Simulation summary

SnGe3Si2N8 (space group Pm), +1% equibiaxial strain in (001) by PBEsol (remark: doubtful) => orientationally averaged effective hole mass (harmonic average) 1.901 m_e
2H-MoTe2 (space group P6_3/mmc), +4.5% equibiaxial strain in (0001) by HSE06@PBE => calculated bandgap energy 0.7 eV [experimental value: unstrained MoTe2 (2H, P63/mmc): band gap = 1.0 eV]
CaH2O2, sheet by HSE06 => electron affinity (EA) 0.9 eV
TiCo2 (space group P6_3/mmc) by r2SCAN (remark: doubtful) => average DOS within approximately ±0.4 eV of the Fermi level 1.125 states/eV per atom, DOS spin polarization near EF -42.74 %, maximum local spin moment 1.423 μ_B
rocksalt AgBr by PET-OMAD-S (machine-learned potential) => V/N 23 Å^3/atom [experimental value: volume = 24.04 Å³/atom (diffraction)]
BeZnO2 (space group P3m1), -1.5% equibiaxial strain in (0001) by GW (G₀W₀@PBE) => calculated bandgap energy 4.0 eV
SnGeSi2O8 (space group Imm2), -1.2% equibiaxial strain in (100) by PBEsol => a-axis lattice constant 6.210 Å, lattice constant b 6.245 Å, c lattice constant 5.692 Å, ρ_calc 5.650 g/cm^3, mean NN distance 1.800 Å, shortest Ge–neighbor distance in the first coordination shell 1.877 Å
Fe5Ni (space group Cmmm), at 7.5 GPa by PBEsol => average DOS within approximately ±0.2 eV of the Fermi level 1.151 states/eV per atom, DOS spin polarization near EF -22.31 %, maximum local spin moment 2.471 μ_B
SrCaTi2O6 (space group P4/mmm) by PBEsol => V/N 12 Å^3/atom
Sr2ZrSnO6 (space group I4/m) by r2SCAN => conduction-band effective mass 0.53 m_e
HfZrN2 (space group P4/mmm), -0.5% uniaxial strain along [110] by BLYP => average DOS within approximately ±0.2 eV of the Fermi level 0.334 states/eV per atom, average Fermi velocity 9.551 10⁵ m/s, strain energy Es 0.470 meV atom⁻¹, axial stress under uniaxial loading (tensile positive) -2.374 GPa
CdHgSe2 (space group P-4m2), -1% biaxial strain in the (001) plane by WC (remark: without LO-TO splitting) => maximum zone-center phonon frequency (no LO-TO splitting) 188 cm^-1